{"compound": "orthorhombic Cs4InVP4", "space_group": "I222, no. 23", "method": "GGA-PBE", "remark": "without LO-TO splitting", "maximum zone-center phonon frequency (no LO-TO splitting) [1/cm]": 370}
{"compound": "trigonal Ba2SbNbTe6", "space_group": "P-3m1, no. 164", "method": "PET-MAD-S 1.6 (machine-learned potential)", "remark": "without LO-TO splitting", "maximum zone-center phonon frequency (no LO-TO splitting) [1/cm]": 188}
{"compound": "tetragonal KTi2CP", "space_group": "P4mm, no. 99", "system": "-0.75% biaxial strain in the (110) plane", "method": "MACE-MPA-0 (machine-learned potential)", "remark": "without LO-TO splitting", "maximum zone-center phonon frequency (no LO-TO splitting) [1/cm]": 421}
{"compound": "NaCl-type AgF", "system": "+2.4% uniaxial strain along [001], other dimensions held", "method": "LDA", "remark": "without LO-TO splitting", "maximum zone-center phonon frequency (no LO-TO splitting) [1/cm]": 213, "experimental value": "unstrained AgF (NaCl structure, Fm-3m): zone-centre TO phonon 5.1 THz"}
{"compound": "orthorhombic TiTaNbN3", "space_group": "Pmm2, no. 25", "method": "PET-MAD-S 1.6 (machine-learned potential)", "remark": "without LO-TO splitting", "maximum zone-center phonon frequency (no LO-TO splitting) [1/cm]": 712}
{"compound": "trigonal Mg2Hg4S5Se", "space_group": "P3m1, no. 156", "method": "PET-OMat-S (machine-learned potential)", "remark": "without LO-TO splitting", "maximum zone-center phonon frequency (no LO-TO splitting) [1/cm]": 348}
{"compound": "tetragonal Sc5InN6", "space_group": "P4/mmm, no. 123", "method": "GGA-PBEsol", "remark": "without LO-TO splitting", "maximum zone-center phonon frequency (no LO-TO splitting) [1/cm]": 615}
{"compound": "orthorhombic ZrTi2Pb2Sn2", "space_group": "Fmmm, no. 69", "method": "PET-MAD-S 1.6 (machine-learned potential)", "remark": "without LO-TO splitting", "maximum zone-center phonon frequency (no LO-TO splitting) [1/cm]": 281}
{"compound": "In2GaAlO6", "space_group": "P-6m2", "system": "+2.25% uniaxial strain along [0001]", "method": "GGA-PBEsol", "remark": "without LO-TO splitting", "maximum zone-center phonon frequency (no LO-TO splitting) [1/cm]": 679}
{"compound": "trigonal CuGaO2", "space_group": "P3m1, no. 156", "method": "SevenNet-l3i5 (machine-learned potential)", "remark": "without LO-TO splitting", "maximum zone-center phonon frequency (no LO-TO splitting) [1/cm]": 614, "experimental value": "CuGaO2 (rhombohedral delafossite, R-3m): highest zone-centre phonon 729 cm⁻¹ (Raman spectroscopy)"}
{"compound": "cubic NiAl2", "space_group": "Fm-3m, no. 225", "method": "LDA", "remark": "without LO-TO splitting", "maximum zone-center phonon frequency (no LO-TO splitting) [1/cm]": 325}
{"compound": "GeSi2", "space_group": "Imm2", "method": "LDA", "remark": "without LO-TO splitting", "maximum zone-center phonon frequency (no LO-TO splitting) [1/cm]": 489}
{"compound": "In3B3P4As2", "space_group": "Cm", "method": "PET-OMAD-S (machine-learned potential)", "remark": "without LO-TO splitting", "maximum zone-center phonon frequency (no LO-TO splitting) [1/cm]": 708}
{"compound": "orthorhombic HYO2", "space_group": "Pmn21, no. 31", "method": "r²SCAN", "remark": "without LO-TO splitting", "maximum zone-center phonon frequency (no LO-TO splitting) [1/cm]": 3092}
{"compound": "InLiO", "space_group": "P4/mmm", "system": "+1% biaxial strain in the (001) plane", "method": "r²SCAN", "remark": "without LO-TO splitting", "maximum zone-center phonon frequency (no LO-TO splitting) [1/cm]": 377}
{"compound": "hexagonal ScTaNO", "space_group": "P-6m2, no. 187", "method": "MACE-MPA-0 (machine-learned potential)", "remark": "without LO-TO splitting", "maximum zone-center phonon frequency (no LO-TO splitting) [1/cm]": 540}
{"compound": "orthorhombic HfNbTi2Si4", "space_group": "Pmm2, no. 25", "method": "PET-MAD-S 1.6 (machine-learned potential)", "remark": "without LO-TO splitting", "maximum zone-center phonon frequency (no LO-TO splitting) [1/cm]": 392}
{"compound": "orthorhombic BaCaTi2O6", "space_group": "Cmcm, no. 63", "method": "MACE-MPA-0 (machine-learned potential)", "remark": "without LO-TO splitting", "maximum zone-center phonon frequency (no LO-TO splitting) [1/cm]": 776}
{"compound": "orthorhombic WMo2", "space_group": "Fmmm, no. 69", "system": "+1.5% biaxial strain in the (001) plane, other dimensions held", "method": "GGA-PBE", "remark": "without LO-TO splitting", "maximum zone-center phonon frequency (no LO-TO splitting) [1/cm]": 221}
{"compound": "rhombohedral Sb2Te3", "space_group": "R-3m, no. 166", "system": "+1.5% uniaxial strain along [11-20], other dimensions held", "method": "LDA", "remark": "without LO-TO splitting", "maximum zone-center phonon frequency (no LO-TO splitting) [1/cm]": 164, "experimental value": "unstrained Sb2Te3 (rhombohedral, R-3m): highest zone-centre phonon 165 cm⁻¹ (Raman spectroscopy)"}
{"compound": "4H-SiC", "space_group": "P63mc, no. 186", "system": "+1% biaxial strain in the (0001) plane", "method": "non-SCC DFTB (tight binding)", "remark": "without LO-TO splitting", "maximum zone-center phonon frequency (no LO-TO splitting) [1/cm]": 783, "experimental value": "unstrained SiC (3-layer polytype, F-43m): highest zone-centre phonon 795 cm⁻¹ (Raman)"}
{"compound": "rhombohedral CdCl2", "space_group": "R-3m, no. 166", "system": "+1.5% biaxial strain in the (0001) plane", "method": "PET-OMat-S+D3(BJ) (machine-learned potential)", "remark": "without LO-TO splitting", "maximum zone-center phonon frequency (no LO-TO splitting) [1/cm]": 219}
{"compound": "CuAu-ordered InGaSb2", "space_group": "P-4m2", "method": "PET-OMat-S (machine-learned potential)", "remark": "without LO-TO splitting", "maximum zone-center phonon frequency (no LO-TO splitting) [1/cm]": 191}
{"compound": "PdCd3", "space_group": "Pm-3m", "system": "-1.5% uniaxial strain along [001]", "method": "vdW-DF2", "remark": "without LO-TO splitting", "maximum zone-center phonon frequency (no LO-TO splitting) [1/cm]": 133}
{"compound": "tetragonal ThPt2Si2", "space_group": "P4/nmm, no. 129", "system": "-1% biaxial strain in the (001) plane", "method": "r²SCAN", "remark": "without LO-TO splitting", "maximum zone-center phonon frequency (no LO-TO splitting) [1/cm]": 372}
{"compound": "TaW3", "space_group": "Cmmm", "method": "PET-OMAD-S (machine-learned potential)", "remark": "without LO-TO splitting", "maximum zone-center phonon frequency (no LO-TO splitting) [1/cm]": 204}
{"compound": "hexagonal PdFe", "space_group": "P-6m2, no. 187", "method": "EAM (force field)", "remark": "without LO-TO splitting", "maximum zone-center phonon frequency (no LO-TO splitting) [1/cm]": 240}
{"compound": "cubic Ca3Mg", "space_group": "Fm-3m, no. 225", "method": "PET-OMat-S (machine-learned potential)", "remark": "without LO-TO splitting", "maximum zone-center phonon frequency (no LO-TO splitting) [1/cm]": 175}
{"compound": "orthorhombic Al3PAs2", "space_group": "Imm2, no. 44", "method": "GFN1-xTB (tight binding)", "remark": "without LO-TO splitting", "maximum zone-center phonon frequency (no LO-TO splitting) [1/cm]": 404}
{"compound": "HgCdSe2", "space_group": "P3m1", "system": "at 1 GPa", "method": "rev-vdW-DF2", "remark": "without LO-TO splitting", "maximum zone-center phonon frequency (no LO-TO splitting) [1/cm]": 180}
{"compound": "tetragonal RbCuVN2", "space_group": "P-4m2, no. 115", "method": "MACE-MPA-0 (machine-learned potential)", "remark": "without LO-TO splitting", "maximum zone-center phonon frequency (no LO-TO splitting) [1/cm]": 480}
{"compound": "trigonal Cu2InGaO4", "space_group": "P-3m1, no. 164", "method": "SevenNet-l3i5 (machine-learned potential)", "remark": "without LO-TO splitting", "maximum zone-center phonon frequency (no LO-TO splitting) [1/cm]": 692}